formula, space group, case, functional, calculated band gap Eg [eV], experimental value
HfSSe, P2₁/m, "sheet, layer count 1", LDA (VWN), 0.62, -
CaFe₂P₂, I4/mmm, -, LDA, 0.00, -
LiAlS₂(11-20), P3m1, 5.6 Å thick film, HSE03, 3.74, -
wurtzite AlP, P63mc, "(10-10) surface, 6.7 Å film", HSE06@PBE, 2.59, "bulk AlP (F-43m): band gap = 2.45 eV (300 K, indirect absorption edge)"
In₄AlAsP₃Sb, P1, -, PBEsol+D3, 0.69, -
InGa₄As₄Sb(11-20), R3m, 8.3 Å thick film, r²SCAN, 1.14, -
3R-WS₂, -, "sheet, 2 monolayers", HSE06@PBE, 1.99, "WS2 (R3m): optical gap = 2.0 eV (nanostructure, 1 layer, 295 K, photoluminescence)"
InAlN₂(010), Pna2₁, 10.0 Å thick film, LAK, 1.75, "Al0.5In0.5N (alloy, wurtzite, P63mc): optical gap = 2.56 eV (film, sputtered on sapphire, degenerate n-type 10^20-10^21 cm-3, Burstein-Moss shifted)"
AgCuAl2, P4mm, "(110) surface, 4.0 Å film", PBEsol, 0.00, -
Si₄Ge₃C, Pm, -, PBE, 0.00, -
Ge₂SiN₄, Pm, -, PBEsol, 2.73, -
KHgSb(11-20), P6₃/mmc, 7.2 Å thick film, PBE, 0.27, "KHgSb (P63/mmc): band gap = 0.2 eV (roughly, an indirect gap, at 10 K, by angle-resolved photoemission, on a single crystal)"